Simulation summary

crystal & experiment & functional & result \\
\hline
TiAl(101) on rhombohedral perovskite-type LaAlO$_{3}$(11$\bar{2}$0) & - & r2SCAN+rVV10 with HSE06 band edges & φ$_{Bn}$ 1.02 eV \\
β-NaFeO2-type ZnGeN$_{2}$ & band gap 3.2 eV (powder, diffuse reflectance at room temperature) & DFT (r2SCAN) & theoretical energy gap 2.30 eV \\